Computed values

formula  symmetry  system  functional  remark  result  measured
(101̄0)-oriented hexagonal SrPt₃Si₂ surface  P6₃/mmc  7.2 Å thick  HSE06 hybrid DFT  -  calculated bandgap energy 0.0 eV  -
Rh8Pt3  C2/m  -  DFT (PBEsol)  -  D(E) averaged from about 0.4 eV below to about 0.4 eV above EF 1.492 states/eV per atom  -
hexagonal Co₃Si  P6₃/mmc  As substitutional on Si (As_{Si}), 1 out of 6  DFT-LDA  doubtful: it includes the strain energy of another functional's geometry  substitution energy 1.0 eV  -
monoclinic Ti₃Ga₂  C2/m  -  N12  -  D(E) averaged from about 0.4 eV below to about 0.4 eV above EF 0.995 states/eV per atom; maximum atom-resolved spin moment 0.000 Bohr magnetons  -
tetragonal RuCo₂Ni₃Al₆  I4mm  neutral Co antisite on the Ni site (Co_{Ni}) (site 3 of 3), 24-atom simulation cell  HSE06 hybrid DFT  -  D(E) averaged from about 0.4 eV below to about 0.4 eV above EF 0.196 states/eV per atom; spin polarization ratio near the Fermi energy -0.58 %; total magnetic moment per cell 5.755 Bohr magnetons; maximum atom-resolved spin moment 1.422 Bohr magnetons  -
scheelite-type ZrSiO₄  -  -  DFT (PBEsol)  -  atomic volume 10 Å³ per atom  volume 9.81 Å³/atom (diffraction)
monoclinic Ca₂PbSnO₆  P2₁/c  -  HSE06 hybrid DFT  -  a-axis length 5.579 Å; b-axis lattice constant 5.779 Å; c-axis lattice parameter 9.768 Å; theoretical density 6.450 g/cm^3; average nearest-neighbour interatomic distance 2.125 Å; β angle of the conventional unit cell 124.8 degrees  -
trigonal InGa₅S₆  P3m1  Pb substitutional on In (Pb_{In}), 1 out of 4  HSE06+D3(BJ)  doubtful: it includes the strain energy of another functional's geometry  substitution energy 2.2 eV  -
tetragonal TaMo  P4mm  -  PET-MAD-S 1.6 (machine-learned potential)  -  atomic volume 17 Å³ per atom  -
(1 0 0)-oriented tetragonal Mg₂ZrRh surface  I4/mmm  8.6 Å thick  HSE06 hybrid DFT  doubtful: it includes the strain energy of another functional's geometry  specific surface energy 1.3 J/m^2  -
orthorhombic ZrRhGe  Pnma  -  vdW-DF2  -  D(E) averaged from about 0.4 eV below to about 0.4 eV above EF 0.659 states/eV per atom  -
monoclinic TiAu₄  C2/m  Ge substitutional on Au (Ge_{Au}), 1 out of 24  DFT (PBEsol)  -  D(E) averaged from about 0.4 eV below to about 0.4 eV above EF 0.654 states/eV per atom  -
monoclinic Hf₄Nb₂Al₃C₃  C2/c  neutral native Al interstitial (Alᵢ), 24-atom simulation cell  HISS  -  D(E) averaged from about 0.4 eV below to about 0.4 eV above EF 0.264 states/eV per atom  -
Ti2In  I4/mmm  Zr substituting for Ti, 1 in 18  DFT (PBEsol)  -  a-axis length 3.326 Å; c-axis lattice parameter 9.856 Å; avg. dopant–NN distance (14 neighbors) 3.076 Å; relative change in volume per atom 1.424 %  -
tetragonal IrCoGa₂  P4/mmm  Al substitutional on Co (Al_{Co}), 1 out of 8  PET-OMat-S (machine-learned potential)  -  substitution energy 1.3 eV  -
tetragonal ordered Sc₀.₂In₀.₈N  I4/m  -  HSE06 hybrid DFT  -  calculated min. direct gap 2.254 eV  -
Ba2LaRuO6  R-3  Sc substituting for Ba, 1 in 6  mTASK  not the ground state  total magnetic moment per cell 8 Bohr magnetons; maximum atom-resolved spin moment 2.120 Bohr magnetons  -
WSTe  -  sheet  HSE06 hybrid DFT  -  calculated maximum gap around the Fermi energy 1.785 eV; calculated ε(lowest unoccupied) − ε(highest occupied) 1.785 eV  -
hexagonal SrAu₂In  P6₃/mmc  neutral H at an interstitial site (Hᵢ), 32-atom supercell, referenced to the pure elements  BEEF-vdW  doubtful: it includes the strain energy of another functional's geometry  E_form 0.3 eV  -
(0 0 1)-oriented monoclinic BaAgI₃ surface  C2/m  20.3 Å thick  rMS-RPBEl  -  electron affinity 2.1 eV  -
(1 1 0)-oriented tetragonal LaSc₂Al₃ surface  P4/mmm  12.2 Å thick  DFT-LDA  -  D(E) averaged from about 0.2 eV below to about 0.2 eV above EF 0.689 states/eV per atom  -
LaPtAlSi2  I4mm  (100) surface, 6.5 Å film  DFT (PBEsol)  -  work function φ 4.0 eV  -
monoclinic Cu₄Al₂InGaO₈  C2/m  -  r2SCAN+D3(BJ)  -  conduction-band effective mass 0.57 m0  -
wurtzite BeO  -  P substitutional on O (P_{O}), 6.25% P doping  HSE06 hybrid DFT  -  calculated maximum gap around the Fermi energy 4.266 eV; calculated ε(lowest unoccupied) − ε(highest occupied) 1.889 eV; total magnetic moment per cell 1 Bohr magnetons; maximum atom-resolved spin moment 0.348 Bohr magnetons  undoped BeO (wurtzite, P63mc): band gap 10.6 eV